{"formula": "beta-TaRu", "case": "P = 1.5 GPa", "xc": "LAK", "atomic volume [A^3/atom]": 16.3, "experiment": "TaRu (Pm-3m) at ambient pressure: volume = 16.19 Å³/atom (diffraction)"}
{"formula": "Hf₆PbAs₂", "sg": "No. 143", "xc": "DFT (r2SCAN)", "atomic volume [A^3/atom]": 20.3}
{"formula": "NaCuBi₂O₂S₂", "sg": "No. 115", "xc": "r2SCAN+D3(BJ)", "atomic volume [A^3/atom]": 16.8}
{"formula": "MgZn₂InGaO₆", "sg": "No. 6", "case": "+1% equibiaxial strain in (001)", "xc": "DFT (r2SCAN)", "atomic volume [A^3/atom]": 12.0}